DFT-LDA run on YPd5Hg2 in I4/mmm finished: bulk modulus B_0 = 161 GPa
r2SCAN meta-GGA run on gallium aluminum rhenium nitride Ga12Al11ReN24 in R3 finished: bulk modulus B_0 = 201 GPa
r2SCAN meta-GGA run on BiNaO5Si in P-1 finished: bulk modulus B_0 = 89 GPa
r²SCAN+rVV10 run on Nb4SSe in P4mm finished: bulk modulus B_0 = 91 GPa
r2SCAN meta-GGA run on α-Al3Y finished: bulk modulus B_0 = 74 GPa
r2SCAN meta-GGA run on Mg16S3Se12Te in P63/mmc finished: bulk modulus B_0 = 67 GPa
r²SCAN+rVV10 run on PtS in P42/mmc finished: bulk modulus B_0 = 150 GPa
r²SCAN+rVV10 run on RbPt2In3 in P4/nmm finished: bulk modulus B_0 = 49 GPa
r²SCAN+rVV10 run on sodium scandium zirconium sulfide NaSc12Zr9S24 in P-62m finished: bulk modulus B_0 = 72 GPa
r²SCAN+rVV10 run on calcium yttrium oxide CaYO2 in P4/mmm finished: bulk modulus B_0 = 146 GPa
r²SCAN+rVV10 run on thallium aluminum sulfide TlAlS2 in C2/c finished: bulk modulus B_0 = 40 GPa
DFT-LDA run on scandium rhodium germanide ScRh3Ge2 in Imma finished: bulk modulus B_0 = 164 GPa
r²SCAN+rVV10 run on SSe2Zn3 in P3m1 finished: bulk modulus B_0 = 72 GPa
r²SCAN+rVV10 run on K12Hg2BiTe5 in R3m finished: bulk modulus B_0 = 16 GPa
r2SCAN meta-GGA run on titanium platinum boride Ti5Pt2B8 in Pmmm finished: bulk modulus B_0 = 246 GPa
r²SCAN+rVV10 run on Ca8(HTe)(OH)15 in Cm finished: bulk modulus B_0 = 21 GPa
r²SCAN+rVV10 run on GaKSiTe4 in P4/nbm finished: bulk modulus B_0 = 16 GPa
r2SCAN meta-GGA run on Ge3Mo2Si3Tc in Cmme finished: bulk modulus B_0 = 184 GPa
r²SCAN+rVV10 run on As2Ca8Cd2S7 in R-3m finished: bulk modulus B_0 = 61 GPa
r2SCAN meta-GGA run on AlHO2 in C2/m finished: bulk modulus B_0 = 127 GPa [lab value: AlHO2 (Pmn21): bulk modulus 162.9 GPa (single crystal, Brillouin scattering)]
r2SCAN meta-GGA run on Mg4Zn3O7 in C2/m finished: bulk modulus B_0 = 177 GPa
r2SCAN meta-GGA run on As3InO6 in P-1 finished: bulk modulus B_0 = 13 GPa
r²SCAN+rVV10 run on F8GeMn in C2/m finished: bulk modulus B_0 = 38 GPa
r²SCAN+rVV10 run on cadmium zinc telluride Cd7ZnTe8 in F-43m finished: bulk modulus B_0 = 44 GPa